Computed values

HSE06 gives Hg2Zn2Se3Te (No. 6) a calculated E_g of 0.75 eV.

PBEsol gives CdSe (Fm-3m) an arithmetic mean of the Voigt and Reuss shear moduli of 30.26 GPa, a VRH-averaged elastic modulus E of 79.65 GPa, a C11 of 125.1 GPa, a C12 of 45.74 GPa, a C44 of 25.21 GPa and a polycrystalline Poisson's ratio ν (Hill average) of 0.316. In experiments on CdSe (P63mc), the shear modulus is 15.3 GPa, the Young's modulus is 50 GPa and the Poisson's ratio is 0.38 (polycrystal, 295 K, from pulse-echo speeds of sound).

HSE06 gives CaVO2 (R-3m) (remark: not the ground state; without LO-TO splitting) an ω_max(Γ) of 481 cm-1.

r²SCAN predicts that LaYGaIn (No. 216) has an electronic DOS in a window of about ±0.2 eV centered on the Fermi energy of 0.468 states/eV per atom, a mean Fermi speed of 4.994 10⁵ m/s, an intraband plasma frequency ω_p (isotropic average) of 3.877 eV and a directionally averaged resistivity–mean free path product of 21.89 10⁻¹⁶ Ω m².

DD-RSH-CAM predicts that AlBr2 (No. 12) (on the lattice of GaBr2) has a calculated E_g of 5.08 eV.

r²SCAN gives AgInSiS4 (No. 82) a formation energy from the elements of -0.68 eV/atom.

PBEsol predicts that V2Pt3Zn (No. 123) has a lowest zone-center optical phonon frequency (negative if imaginary) of 67.05 cm-1, a phonon-induced electrical resistivity parallel to the basal plane at 300 K of 15.56 uOhm cm, a ρ_ph(300 K) along c of 16.18 uOhm cm, an electron-phonon coupling constant λ of 0.339 and an electronic mean free path at T = 300 K of 7.686 nm.

mBEEF predicts that NaAsS2 (No. 166) has a volume per atom of 19.8 Å³ per atom. In the lab, NaAsS2 (P21/c) shows a volume of 23.00 Å³/atom (diffraction).

r²SCAN predicts that Sc6Co3In2Ga (No. 65) (remark: doubtful) has a formation energy from the elements of -0.50 eV/atom.

LDA predicts that AgAl3P2Te2 (No. 115) (remark: doubtful: it includes the strain energy of another functional's geometry) has a formation energy from the elements of -0.37 eV/atom.

SevenNet-0 (machine-learned potential) gives Cd6Te4SSe (No. 8) a volume per atom of 33.4 Å³ per atom.

N12 gives Hf2Ru (No. 123) a volume per atom of 18.1 Å³ per atom.

HSE06 predicts that In (I4/mmm) (+0.8% uniaxial strain along [110]) has a calculated E_g of 0.00 eV. As measured, unstrained In (I4/mmm) has a band gap of 0 eV (a metal, no gap).

PBEsol predicts that BaNiRhGe2 (I-4m2) has a bulk modulus B of 68 GPa.

r²SCAN predicts that TaPt5 (C2/m) (-3% biaxial strain in the (001) plane) has a calculated E_g of 0.00 eV.

r²SCAN gives Cd4Zn3S7 (No. 160) an effective mass of electrons of 0.17 mₑ.

PBEsol+SOC gives Na3PSe3S (No. 160) an effective mass of electrons of 0.58 mₑ.

r²SCAN+rVV10 gives FeInF6 (No. 148) (remark: not the ground state; doubtful) a direction-averaged hole mass m_h (harmonic mean) of 2.321 mₑ.

HISS+SOC predicts that β-RbCuC2 has a volume per atom of 25.2 Å³ per atom. When RbCuC2 (P4/mmm) is measured, the volume is 24.47 Å³/atom (diffraction).

PBEsol+SOC predicts that delta-AuSn has a calculated E_g of 0.00 eV. Measurements on AuSn (P63/mmc) find a band gap of 0 eV (B8_1, a metal, no gap).

rMGGAC gives Bi2S2Se (R-3m) (+0.8% uniaxial strain along [1-100]) a calculated minimum direct band gap of 1.430 eV.

PET-MAD-S 1.6 (machine-learned potential) gives WNb2Mo3 (No. 38) a formation energy from the elements of -0.05 eV/atom.

r²SCAN predicts that CaLaPb6 (No. 225) has a volume per atom of 30.1 Å³ per atom.

optB88-vdW predicts that Hf2WIn (No. 123) (remark: without LO-TO splitting) has an ω_max(Γ) of 164 cm-1.

PET-MAD-S 1.6 (machine-learned potential) predicts that V4C2AsSe (No. 187) has a C44 of 126.0 GPa, a polycrystalline Poisson's ratio ν (Hill average) of 0.241, an aggregate compressional wave velocity V_P of 7.103 km/s, a speed of sound (shear waves, polycrystal) of 4.150 km/s and a Debye temperature from elastic constants of 598.7 K.

PBEsol gives WMoSiN (No. 25) a volume per atom of 12.6 Å³ per atom.

PET-OMat-S (machine-learned potential) predicts that La2Sc4InGa5 (No. 139) has a speed of sound (shear waves, polycrystal) of 2.012 km/s and a Debye temperature from elastic constants of 239.9 K.

LDA gives Al4NAs3 (No. 38) an electronic DOS in a window of about ±0.2 eV centered on the Fermi energy of 0.131 states/eV per atom.

r²SCAN+D4 gives CsRbLi2S2 (No. 99) a formation energy from the elements of -1.42 eV/atom.

PBEsol gives cadmium cyanamide (No. 166) (+1.5% uniaxial strain along [11-20], other dimensions held) a strain energy E_s of 1.058 meV atom⁻¹ and an applied uniaxial stress (σ > 0 for tension) of 1.709 GPa.

EAM (force field) gives Pt4NiAu (No. 123) a C44 of 53.75 GPa, a polycrystalline Poisson's ratio ν (Hill average) of 0.398, an aggregate compressional wave velocity V_P of 3.779 km/s, a speed of sound (shear waves, polycrystal) of 1.554 km/s and a Debye temperature from elastic constants of 214.0 K.

SevenNet-0 (machine-learned potential) gives ZrTiAs2O (C2/m) a formation energy from the elements of -1.46 eV/atom.